DFT results

In experiments on Ge2MnNaO6 (C2/c), the ordered moment is 1.92 μB (for Mn, 3 K, neutron powder diffraction).
Q: What does r2SCAN+U+rVV10 give for Ge2MnNaO6 [C2/c]?
A: The maximum local magnetic moment is 3.36 Bohr magnetons, the net magnetization is 0.41 T and the energy change from FM to the most stable non-FM ordering is 2.4 meV per magnetic atom.